Computed values

PBEsol predicts that ordered Mg0.75Zn0.25O in P3m1, No. 156 (-3% biaxial strain in the (11-20) plane) has a unit cell dimension a of 3.240 angstrom, a length of lattice vector c of 9.878 angstrom, a crystallographic density Dx of 3.625 g cm⁻³, an average nearest-neighbor distance of 1.961 angstrom, a shortest O–neighbor distance in the first coordination shell of 1.953 angstrom and a longest O bond length in the first coordination shell of 1.993 angstrom.

PET-OMat-S (machine-learned potential) predicts that CoPtNi2Si4 in Pm has a Hill-averaged shear modulus GH of 72.98 GPa and an E_VRH of 192.0 GPa.

PBEsol gives B1 LuS an elastic constant C44 of 22.60 GPa, a VRH Poisson's ratio of 0.310, an aggregate compressional wave velocity VP of 4.493 km s⁻¹, a polycrystalline transverse sound velocity of 2.359 km s⁻¹ and a Debye temperature derived from elastic moduli of 296.1 K.

PBE predicts that W2TiVO8 in Immm, No. 71 (-2.4% biaxial strain in the (001) plane) (remark: not the ground state; doubtful) has an elastic strain energy of 25.43 meV per atom.

PBE gives InGaPAs in P3m1 (+5.4% shear strain between [1-100] and [11-20]) an elastic strain energy of 7.125 meV per atom and a shear stress component of 1.711 GPa.

GW (G0W0@PBE) gives ordered In0.25Al0.75As in P-43m, No. 215 a calculated bandgap energy of 1.9 eV.

PBE predicts that cubic CdS in F-43m, No. 216 (at 4 GPa) (remark: doubtful) has a low-frequency dielectric constant of 9. Experimentally, CdS (P63mc) at ambient pressure has a static permittivity of 9.02 (single crystal, 300 K, component for shear acoustic mode).

PBE+D3(BJ) predicts that Hf2TiS3Se3 in P3m1, No. 156 has a unit cell dimension a of 3.591 angstrom, a length of lattice vector c of 17.51 angstrom, a crystallographic density Dx of 6.264 g cm⁻³, an average nearest-neighbor distance of 2.539 angstrom, a shortest Ti–neighbor distance in the first coordination shell of 2.433 angstrom and a longest Ti bond length in the first coordination shell of 2.594 angstrom.

MACE-MPA-0 (machine-learned potential) predicts that CuCl in P4/nmm has a ΔEf of -0.5 eV per atom. Measurements on CuCl (F-43m) find a formation enthalpy of -34.3 kcal/mol (291 K).

MACE-MPA-0 (machine-learned potential) gives NaAu3S2 in Fd-3m (remark: doubtful: the cell is unstable against strain in DFT) a compression modulus of 30 GPa.

PBE gives a 2D slab of Sb2Se2Te a calculated direct band gap of 1.027 eV.

optB88-vdW gives Sn2SeCTe5 in P3m1, No. 156 a volume per atom of 30 Å³/atom.

PBEsol predicts that NbMo3O8 in C2/m, No. 12 has a crystallographic density Dx of 6.385 g cm⁻³, an average nearest-neighbor distance of 1.971 angstrom, a unit cell dimension a of 9.823 angstrom, a unit cell dimension b of 5.482 angstrom, a length of lattice vector c of 4.915 angstrom and a conventional unit-cell parameter β of 90.14 °.

PBE predicts that B1 LiCl has an average electron effective mass of 0.46 mₑ.

rev-vdW-DF2 gives WVS2Se2 in P3m1, No. 156 a D(E) averaged from about 0.2 eV below to about 0.2 eV above EF of 0.321 states/eV per atom, a spin polarization P close to the Fermi level of -36.41 % and a highest spin magnetic moment among all atomic sites of 0.717 Bohr magnetons.

CHGNet 0.3.0 (machine-learned potential) gives CdHgTe2 in P-4m2 (at 2 GPa) (remark: without LO-TO splitting) a maximum zone-center phonon frequency (no LO-TO splitting) of 123 1/cm.

PBE gives MgAl2 in Fd-3m, No. 227 (+0.75% biaxial strain in the (001) plane) a lowest optical phonon frequency at Γ (imaginary shown as negative) of 113.9 1/cm.

PBE0@PBE predicts that MoSTe in Cm (+1.5% uniaxial strain along [001]) has a calculated bandgap energy of 1.6 eV.

PBE predicts that tausonite (SrTiO3) (-4.5% biaxial strain in the (001) plane) has a lowest optical phonon frequency at Γ (imaginary shown as negative) of -253.6 1/cm and an average electronic part of the relative permittivity of 6.202. In experiments on unstrained SrTiO3 (Pm-3m), the electronic permittivity is 6.1 (from refractive index squared).

r²SCAN+D3(BJ) gives BPS4 in I222 (remark: without LO-TO splitting) a maximum zone-center phonon frequency (no LO-TO splitting) of 736 1/cm.

PBEsol gives wurtzite-derived MgGeN2 (+2% uniaxial strain along [010]) a volume per atom of 12 Å³/atom.

optB88-vdW predicts that SrCo2ZrO6 in P4/mmm, No. 123 (at 9 GPa) has a volume per atom of 10 Å³/atom.

PBE gives Hf2ZrWC4 in C2/m, No. 12 a ΔEf of -0.7 eV per atom.

PET-OMAD-S+D3(BJ) (machine-learned potential) predicts that Hf3Si3N8 in P-6, No. 174 (remark: without LO-TO splitting) has a maximum zone-center phonon frequency (no LO-TO splitting) of 973 1/cm.

r²SCAN+D4 predicts that KMgSb in P4/nmm, No. 129 (-3% biaxial strain in the (110) plane) has an average electron effective mass of 0.29 mₑ.

PBE+D3(BJ) gives HgAgBrI in P3m1 a ΔEf of -0.2 eV per atom.

PBEsol gives L21 Ni2MnGa a crystallographic density Dx of 8.623 g cm⁻³, an average nearest-neighbor distance of 2.474 angstrom, a unit cell dimension a of 5.713 angstrom and a mean distance between the nickel site and the 8 closest atoms of 2.474 angstrom. In the lab, it shows a density of 8.1 g/cm³ (cubic austenite, single crystal, composition close to stoichiometric) and a = 5.825 Å (cubic L2_1 Heusler austenite, powder, neutron diffraction).

r2SCAN gives Co2In2O5 in P63/mmc a highest spin magnetic moment among all atomic sites of 2.670 Bohr magnetons.

CHGNet 0.3.0+D3(BJ) (machine-learned potential) predicts that ordered Zr0.5Ti0.5Cl4 in P2, No. 3 (+0.5% biaxial strain in the (001) plane) has an elastic strain energy of 0.120 meV per atom and a mean in-plane normal stress in the tension-positive convention of 0.158 GPa.

PBE+D3+SOC gives trigonal Te (+1% biaxial strain in the (0001) plane) a volume per atom of 34 Å³/atom. When unstrained Te (P3121) is measured, the volume is 34.00 Å³/atom (diffraction).

WC predicts that MnS in P6_3/mmc, No. 194 (-3.6% uniaxial strain along [0001]) has a highest spin magnetic moment among all atomic sites of 3.848 Bohr magnetons. When unstrained MnS (α, Fm-3m) is measured, the ordered moment is 5 μB (for Mn, low temperature, neutron diffraction).

PBE gives Ni5Ge3 in C2/c, No. 15 (-1% biaxial strain in the (100) plane) a volume per atom of 13 Å³/atom.